Simulation summary

Be₂Hg₂S₃Se (space group P3m1) was studied in SevenNet-l3i5 (machine-learned potential), where its elastic constant C44 equals 19.00 GPa, its Poisson's ratio (Hill) equals 0.341, its longitudinal wave speed cL in a polycrystal equals 3.871 km/s, its polycrystalline transverse sound velocity equals 1.901 km/s and its Debye temperature from elastic constants equals 230.2 K.
Within BLYP, CsCl-type ruthenium aluminide is found to have an elastic constant C44 of 100.4 GPa.
Within PET-OMAD-S (machine-learned potential), NbTa₂C₃ (space group P6̄m2) is found to have an elastic constant C44 of 85.34 GPa.
NaInO (space group P4/mmm) was studied in SevenNet-0 (machine-learned potential), where its elastic constant C44 equals 21.32 GPa, its Poisson's ratio (Hill) equals 0.250, its longitudinal wave speed cL in a polycrystal equals 3.982 km/s, its polycrystalline transverse sound velocity equals 2.300 km/s and its Debye temperature from elastic constants equals 293.4 K.
In experiments on Ge (Fd-3m), the longitudinal speed of sound is 5400 m/s (low frequency) and the Debye temperature is 374 K. In experiments on Ge (cubic, Fd-3m), the Poisson's ratio is 0.278 and the transverse speed of sound is 3.207 km/s (0 K). In experiments on Ge (diamond, Fd-3m), the Vickers hardness is 780 kgf/mm². Within GGA-PBE, hexagonal-diamond germanium (relaxed from the hexagonal diamond structure) (remark: doubtful) is found to have an elastic constant C44 of 34.75 GPa, a Poisson's ratio (Hill) of 0.209, a Vickers hardness (empirical model) of 6.482 GPa, a longitudinal wave speed cL in a polycrystal of 4.833 km/s, a polycrystalline transverse sound velocity of 2.931 km/s and a Debye temperature from elastic constants of 333.7 K.
Within PET-OMat-S+D3(BJ) (machine-learned potential), indium monosulfide (space group P6̄m2) (at the lattice parameters of InSe) is found to have an elastic constant C44 of 6.00 GPa and a Poisson's ratio (Hill) of 0.186.
Within MACE-MPA-0 (machine-learned potential), PbGe₇ (space group P3m1) is found to have an elastic constant C44 of 24.78 GPa, a Poisson's ratio (Hill) of 0.294, a longitudinal wave speed cL in a polycrystal of 4.141 km/s, a polycrystalline transverse sound velocity of 2.237 km/s and a Debye temperature from elastic constants of 252.6 K.
Zr₃Sr₂BaO₉ (space group P3̄m1) was studied in rigid-ion Morse (force field), where its elastic constant C44 equals 129.5 GPa, its Poisson's ratio (Hill) equals 0.264, its longitudinal wave speed cL in a polycrystal equals 7.535 km/s, its polycrystalline transverse sound velocity equals 4.267 km/s and its Debye temperature from elastic constants equals 579.2 K.
Al₄P₂AsSb (space group R3m) was studied in MACE-MPA-0 (machine-learned potential), where its elastic constant C44 equals 31.37 GPa, its Poisson's ratio (Hill) equals 0.312, its Vickers hardness (empirical model) equals 5.154 GPa, its longitudinal wave speed cL in a polycrystal equals 6.172 km/s, its polycrystalline transverse sound velocity equals 3.226 km/s and its Debye temperature from elastic constants equals 376.7 K.
WTa₂Si₃C₆ (space group P3m1) was studied in PET-OMAD-S (machine-learned potential), where its elastic constant C44 equals 50.07 GPa.
Within GGA-PBE, AlGaNP (space group P3m1) is found to have an elastic constant C44 of 49.35 GPa.
Within rigid-ion Morse (force field), SnZn₂SiO₆ (space group R3) is found to have an elastic constant C44 of 88.92 GPa.
Co₄Fe₅V (space group P4/mmm) was studied in PET-OMat-S (machine-learned potential), where its elastic constant C44 equals 105.0 GPa.
Within PET-MAD-S 1.6 (machine-learned potential), Ta₂VCN₂ (space group P3m1) is found to have an elastic constant C44 of 174.6 GPa, a Poisson's ratio (Hill) of 0.201, a longitudinal wave speed cL in a polycrystal of 6.805 km/s, a polycrystalline transverse sound velocity of 4.165 km/s and a Debye temperature from elastic constants of 629.1 K.
WSiC₂ (space group P3m1) was studied in PET-MAD-S 1.6 (machine-learned potential), where its elastic constant C44 equals 71.69 GPa, its Poisson's ratio (Hill) equals 0.307, its longitudinal wave speed cL in a polycrystal equals 6.697 km/s, its polycrystalline transverse sound velocity equals 3.532 km/s and its Debye temperature from elastic constants equals 521.9 K.
As measured, Au (Fm-3m) has a C44 of 42 GPa (fcc, 298 K), a Poisson's ratio of 0.42 (fcc), a longitudinal speed of sound of 3240 m/s (293 K, hard-drawn), a transverse speed of sound of 1.2 km/s (polycrystal, 295 K) and a Debye temperature of 162 K (calorimetric, limit T to 0 K). Within LDA, fcc gold is found to have an elastic constant C44 of 38.32 GPa, a Poisson's ratio (Hill) of 0.438, a longitudinal wave speed cL in a polycrystal of 3.423 km/s, a polycrystalline transverse sound velocity of 1.134 km/s and a Debye temperature from elastic constants of 150.8 K.
ordered Mg₀.₂Hg₀.₈S (space group I4̄m2) was studied in PET-OMat-S (machine-learned potential), where its elastic constant C44 equals 25.64 GPa, its Poisson's ratio (Hill) equals 0.347, its longitudinal wave speed cL in a polycrystal equals 3.408 km/s, its polycrystalline transverse sound velocity equals 1.650 km/s and its Debye temperature from elastic constants equals 186.1 K.
Fe2Co2Pt (space group I4mm) was studied in MACE-MPA-0 (machine-learned potential) (remark: doubtful: it relaxed to a cell whose proportions differ from the given one's by over 8%), where its elastic constant C44 equals 127.5 GPa.
AlNi₄Y (space group P6̄m2) was studied in SevenNet-0 (machine-learned potential), where its elastic constant C44 equals 66.74 GPa.
Within SevenNet-l3i5 (machine-learned potential), MoNbN₂ (space group P3̄m1) is found to have an elastic constant C44 of 81.51 GPa.
Within PET-MAD-S 1.6 (machine-learned potential), AlW₃C₂ (space group P6₃/mmc) is found to have an elastic constant C44 of 137.9 GPa, a Poisson's ratio (Hill) of 0.286, a longitudinal wave speed cL in a polycrystal of 5.488 km/s, a polycrystalline transverse sound velocity of 3.003 km/s and a Debye temperature from elastic constants of 431.2 K.
AgNi (space group P6̄m2) was studied in EAM (force field), where its elastic constant C44 equals 31.63 GPa.
VHf₄CN₄ (space group R3m) was studied in SevenNet-l3i5 (machine-learned potential), where its elastic constant C44 equals 120.7 GPa, its Poisson's ratio (Hill) equals 0.312, its longitudinal wave speed cL in a polycrystal equals 5.686 km/s, its polycrystalline transverse sound velocity equals 2.969 km/s and its Debye temperature from elastic constants equals 440.2 K.
Within PET-OMat-S (machine-learned potential), Mg₄As₂Te (space group P6̄m2) is found to have an elastic constant C44 of 3.71 GPa, a Poisson's ratio (Hill) of 0.379, a longitudinal wave speed cL in a polycrystal of 4.086 km/s, a polycrystalline transverse sound velocity of 1.801 km/s and a Debye temperature from elastic constants of 193.9 K.